Computed values

With PBE+D3, we obtain for monoclinic InSe (space group C2/m) a calculated E_gap of 0.98 eV. In experiments on InSe (phase not stated), the band gap is 1.2 eV (approximate).

With GLLB-SC, we obtain for chalcopyrite-type ZnGeP2(110) surface (5.8 Å film) a calculated E_gap of 0.90 eV. In the lab, bulk ZnGeP2 (chalcopyrite, I-42d) shows a band gap of 2.2 eV (298 K).

Calculations on rhombohedral BiSbSe3 (space group R3m) with HSEsol (remark: doubtful: the step to a band edge, which was taken from another method's bands, may not hold here) yield a calculated E_gap of 0.15 eV.

Calculations on a (001)-cut slab of TaC (about 11 Å thick, with Hf for the outermost Ta) with PBEsol yield a calculated E_gap of 0.00 eV.

Calculations on a (110) film of RuRhAl2 (about 10 Å thick, with Ge for the outermost Al) with r2SCAN yield a calculated E_gap of 0.00 eV.

With HSE06@PBE, we obtain for an ultrathin sheet of monoclinic BiSbSeTe2 (space group C2/m) (1 layer) a calculated E_gap of 1.11 eV.

Calculations on orthorhombic Ga2AlAs3(010) surface (space group Imm2) (6.1 Å film) with HSE06@PBE yield a calculated E_gap of 0.97 eV.

Calculations on an ultrathin sheet of rhombohedral CrCl3 (space group R-3) (2 layers) with rVV10 yield a calculated E_gap of 1.79 eV. Experiment gives CrCl3 (2D monolayer of edge-sharing CrCl6 octahedra, R-3) a band gap of 2.68 eV (monolayer, film, 4.3 K, scanning tunnelling spectroscopy).